Simulation summary

HSE06 run on orthorhombic Li4AgAlAs2Se in Cccm finished: volume = 18.4 Å³/atom
r2SCAN run on tetragonal CuAlSi2N4 in I-4 finished: volume = 9.8 Å³/atom
r²SCAN+U run on cubic copper(III) fluoride in Fd-3m finished: volume = 15.4 Å³/atom
r2SCAN run on monoclinic Bi8Ge3O18 in Cc finished: volume = 15.0 Å³/atom
r2SCAN run on hexagonal Ta2MnAl3 in P63/mmc finished: volume = 15.2 Å³/atom
r²SCAN+rVV10 run on NaBa2La5Zn16Al8 in P4/mmm finished: volume = 21.8 Å³/atom
r²SCAN+rVV10 run on orthorhombic K2WO(O2)F4 in Cmc21 finished: volume = 15.3 Å³/atom
r2SCAN run on orthorhombic BaY3Pt4 in Pmmn finished: volume = 24.1 Å³/atom
r2SCAN run on monoclinic Hf3Sn2O8 in P21/c finished: volume = 13.5 Å³/atom
r2SCAN run on Ir6Ge2B in P-62m finished: volume = 13.4 Å³/atom
r2SCAN run on orthorhombic CsLa2AgSe4 in Cmcm finished: volume = 31.8 Å³/atom
r²SCAN+U run on orthorhombic MnP2O7 in Cmcm finished: volume = 12.1 Å³/atom
r2SCAN run on rhombohedral Zr3Pt2C2 in R-3m finished: volume = 15.5 Å³/atom
r²SCAN+U+rVV10 run on SnMoO4 in P213 finished: volume = 15.6 Å³/atom
r²SCAN+rVV10 run on cubic silver(I) nitrate in P4332 finished: volume = 26.7 Å³/atom; vs measured: AgNO3 (Pbca): volume 12.97 Å³/atom (diffraction)
r²SCAN+rVV10 run on CsMg4P3 in P4/mmm finished: volume = 24.8 Å³/atom
r²SCAN+rVV10 run on Bi2HgO4 in C2/m finished: volume = 16.9 Å³/atom
r²SCAN+rVV10 run on Ge4TeSe3 in Pmn21 finished: volume = 24.2 Å³/atom
r2SCAN run on trigonal MnFeSi in P3m1 finished: volume = 10.6 Å³/atom
r²SCANh run on tetragonal Zn3Be12PtSe16 in I-42m, NM calculation finished: volume = 18.5 Å³/atom
r2SCAN run on tetragonal CaTc2Ge2 in I4/mmm finished: volume = 18.4 Å³/atom
r2SCAN run on In2Ge2O7 in Fd-3m finished: volume = 10.5 Å³/atom; vs measured: In2Ge2O7 (C2/m): volume 12.54 Å³/atom (diffraction)
r2SCAN run on monoclinic Mg2TaN3 in C2/c finished: volume = 12.2 Å³/atom
r²SCAN+rVV10 run on monoclinic elemental silver in Cm finished: volume = 17.6 Å³/atom; vs measured: Ag (Fm-3m): volume 17.05 Å³/atom (293 K, diffraction)
r²SCAN+U run on MnTi3O8 in Cmmm finished: volume = 10.2 Å³/atom
HSEsol run on beta-strontium cyanamide finished: volume = 16.8 Å³/atom; vs measured: volume 17.12 Å³/atom (293 K, diffraction)
r2SCAN run on LaTh2NbO8 in I-42m finished: volume = 14.6 Å³/atom
r2SCAN run on orthorhombic Zr3Sb in Cmcm finished: volume = 22.9 Å³/atom
r2SCAN run on NiRh3 in P63/mmc finished: volume = 13.2 Å³/atom
r2SCAN run on Ca2Ta(PO4)3 in Fddd finished: volume = 11.2 Å³/atom
r2SCAN run on Mo3Si5 in P4/mmm finished: volume = 13.5 Å³/atom
r2SCAN run on trigonal Be3WN4 in P-3m1 finished: volume = 9.4 Å³/atom